Ag2Te2O7 (Imma); DFT (PBEsol); volume per atom: 13 Å3/atom
CaPdTeO6 (No. 149); SevenNet-l3i5 (machine-learned potential); volume per atom: 14 Å3/atom
LaAuGe (P-6m2); r2SCAN meta-GGA; volume per atom: 24 Å3/atom; vs measured: LaAuGe (P63mc): volume = 23.45 Å³/atom (diffraction)
Ti2Co3Ir (Pmn21); MACE-MPA-0 (machine-learned potential) (remark: doubtful: it relaxed to a cell whose proportions differ from the given one's by over 8%); volume per atom: 13 Å3/atom
SrAu3Ga2 (No. 191); PET-OMat-S (machine-learned potential); volume per atom: 21 Å3/atom
BaPb2SrO4 (Cmmm); MACE-MPA-0 (machine-learned potential); volume per atom: 19 Å3/atom
2H-Ag; DFT (PBEsol); volume per atom: 17 Å3/atom; vs measured: volume = 17.81 Å³/atom (diffraction)
PdAu12In6 (No. 148); r2SCAN+SOC; volume per atom: 19 Å3/atom
BaSn2Te3 (C2/c); r2SCAN meta-GGA; volume per atom: 38 Å3/atom
Zn2SiO4 (No. 121); HSE06 hybrid DFT; volume per atom: 13 Å3/atom; vs measured: Zn2SiO4 (R-3): volume = 12.42 Å³/atom (diffraction)
Sr2Pt2Al3 (No. 12); PET-OMat-S (machine-learned potential); volume per atom: 22 Å3/atom
ordered Rb0.5K0.5HI2 (No. 97); MACE-MPA-0 (machine-learned potential); volume per atom: 38 Å3/atom
HfZr3Ir4Sn4 (Pm); r2SCAN meta-GGA; volume per atom: 20 Å3/atom
Hg3Te2Se (No. 6); r2SCAN meta-GGA; volume per atom: 34 Å3/atom
HfNbCoSi2 (C2/m); r2SCAN+rVV10; volume per atom: 15 Å3/atom
Cd3MgZn2Se5Te (Cm); DFT (PBEsol); volume per atom: 27 Å3/atom
Li2PbGeSe4 (No. 121); r2SCAN meta-GGA; volume per atom: 24 Å3/atom
LuScTa2O8 (No. 3); SevenNet-0 (machine-learned potential); volume per atom: 12 Å3/atom
Sc2HfCu (P4/mmm); DFT (PBEsol); volume per atom: 19 Å3/atom
Cs2CaI2Cl2 (No. 139); PET-MAD-S 1.6 (machine-learned potential); volume per atom: 47 Å3/atom
Ta4V4GaGe3 (No. 10); HSE06 hybrid DFT; volume per atom: 15 Å3/atom
CaScCuSe3 (No. 11); DFT (PBEsol); volume per atom: 21 Å3/atom
Sr2YTaO6 (P21/c); DFT (PBEsol); volume per atom: 14 Å3/atom; vs measured: volume = 14.04 Å³/atom (293 K, diffraction)
Ca3VN3 (No. 63); DFT (PBEsol); volume per atom: 15 Å3/atom; vs measured: volume = 16.04 Å³/atom (diffraction)
Sc4AlInN6 (No. 65); DFT-LDA; volume per atom: 11 Å3/atom
Hf3TiCr2Si4 (Amm2); r2SCAN meta-GGA; volume per atom: 15 Å3/atom
VSn2 (No. 180); PET-OMat-S (machine-learned potential); volume per atom: 20 Å3/atom; vs measured: VSn2 (Fddd): volume = 20.24 Å³/atom (diffraction)
ordered WAl0.5In0.5O4 (No. 15); DFT (PBEsol); volume per atom: 11 Å3/atom
MgZnHg4Se6 (No. 8); PET-OMat-S+D3(BJ) (machine-learned potential); volume per atom: 28 Å3/atom
M'-DyTaO4; DFT (PBEsol) (remark: not the ground state); volume per atom: 12 Å3/atom; vs measured: volume = 12.36 Å³/atom (diffraction)
LaCuS2 (No. 62); r2SCAN meta-GGA; volume per atom: 23 Å3/atom; vs measured: LaCuS2 (P21/c): volume = 20.86 Å³/atom (diffraction)
MgLaCuGa2 (No. 119); r2SCAN meta-GGA; volume per atom: 20 Å3/atom